DFT results

LaYTaNbO<sub>8</sub> [C2] was studied in HSE06@PBE, where its calculated energy band gap equals 5.63 eV. Within r2SCAN+D3(BJ), neutral Se on the Sn site (SeSn) (site 1 of 2) in SnSSe [P3m1] (24-atom host supercell, chemical potentials taken from the elemental phases) (remark: doubtful: it includes the strain energy of another functional's geometry) is found to have an E<sub>form</sub> of 2.25 eV. Within GGA-PBEsol, Mn2FeCo5 [C2/m] is found to have a heat of formation of 0.10 eV atom⁻¹. Within MACE-MPA-0 (machine-learned potential), Lu<sub>2</sub>PtCoSb<sub>2</sub> [R3m] is found to have a V/N of 21.6 Å³ per atom. Within HSE06@PBE, a freestanding sheet of alpha-tin monosulfide [Pnma] (thickness of 5 layers) (remark: doubtful) is found to have a calculated E<sub>g</sub>^dir of 1.542 eV. In experiments on bulk SnS (alpha-SnS, orthorhombic Pnma), the smallest direct gap is 1.3 eV (single crystal, 300 K, spectroscopic ellipsometry). The (100) face of TaW [Cmmm] (9.6 Å thick film) was studied in GGA-PBEsol, where its WF equals 4.11 eV. Within r2SCAN+rVV10, a neutral Pb-on-S antisite (next to 3 Pb) in Pb6Zn2S3Se5 [Pm] (32-atom cell) is found to have a net spin magnetic moment per cell of 1.996 μB and a largest single-site spin moment (m<sub>max</sub>) of 0.635 μB. silver aluminum telluride [R-3m] was studied in GGA-PBE, where its average DOS within approximately ±0.4 eV of the Fermi level equals 0.316 states/eV per atom. Within GGA-PBEsol, the (11-20) face of InBP<sub>2</sub> [R3m] (7.4 Å thick film) is found to have a calculated energy band gap of 0.57 eV. The (11-20) surface of HfMoN2 [P-6m2] (7.4 Å film) was studied in PET-OMat-S (machine-learned potential), where its surface formation energy equals 1.05 J/m2. The (001) face of WMo<sub>2</sub> [Fmmm] (6.6 Å thick film) was studied in GGA-PBE, where its WF equals 4.65 eV. Within DFT-LDA, the (11-20) surface of delta-WN [P-6m2] (5.7 Å film) is found to have a WF of 4.52 eV. Measurements on WN (phase not stated) find a work function of 5 eV (capacitor top electrode material). A neutral Ga vacancy defect (VGa) (site 1 of 3) in ordered In<sub>0.2</sub>Ga<sub>0.6</sub>Al<sub>0.2</sub>N [Cm] (supercell size: 30 atoms) was studied in HSE06@PBE, where its calculated ε(lowest unoccupied) − ε(highest occupied) equals 0.718 eV, its net spin magnetic moment per cell equals 3 μB and its largest single-site spin moment (m<sub>max</sub>) equals 0.230 μB. The (110) surface of MgSc2Al [Fm-3m] (9.7 Å film) was studied in GGA-PBE (remark: doubtful: it includes the strain energy of another functional's geometry), where its surface formation energy equals 1.25 J/m2. Within HSE, YScAl<sub>4</sub>N<sub>6</sub> [Cm] is found to have a calculated energy band gap of 3.77 eV. Within GGA-PBE, the (100) surface of SnGeO4 [P-421m] (9.2 Å film) is found to have a CBM depth below vacuum of 6.19 eV. Within GGA-PBEsol, the (10-10) face of Hf<sub>2</sub>CN [P-3m1] (5.5 Å thick film) is found to have an average DOS within approximately ±0.2 eV of the Fermi level of 0.754 states/eV per atom. ZnLa<sub>2</sub>O<sub>4</sub> [I4/mmm] was studied in GGA-PBEsol, where its average electron effective mass equals 0.55 m0. The (100) face of ordered TiGe<sub>0.5</sub>Si<sub>1.5</sub> [C2] (8.4 Å thick film) was studied in GGA-PBE, where its WF equals 4.03 eV. Within MACE-MPA-0+D3(BJ) (machine-learned potential), In3GaTe2SeS [Cm] is found to have a V/N of 30.5 Å³ per atom. The (010) face of ordered W<sub>0.5</sub>Mo<sub>0.5</sub>Ge<sub>0.5</sub>Si<sub>1.5</sub> [Amm2] (9.1 Å thick film) was studied in r²SCAN, where its surface formation energy equals 2.20 J/m2. Within GGA-PBEsol, P at the Ge position (PGe) in zinc-blende Sn<sub>0.5</sub>Ge<sub>0.5</sub> (25% P doping) is found to have a cell parameter a of 6.108 Å, a doped-site bond distance d<sub>avg</sub>, averaged over the 4 nearest neighbours of 2.634 Å and a ΔV<sub>atom</sub>/V<sub>atom</sub> of -0.066 %. ordered PbZr<sub>0.5</sub>Ti<sub>0.5</sub>O<sub>3</sub> [P4/mmm] was studied in GGA-PBEsol (remark: doubtful), where its average electron effective mass equals 0.27 m0. The (001) face of calcium carbide [I4/mmm] (12.7 Å thick film) was studied in r²SCAN, where its mean NN distance equals 1.683 Å, its film thickness (nucleus to nucleus) equals 10.76 Å and its min. internuclear distance equals 1.252 Å.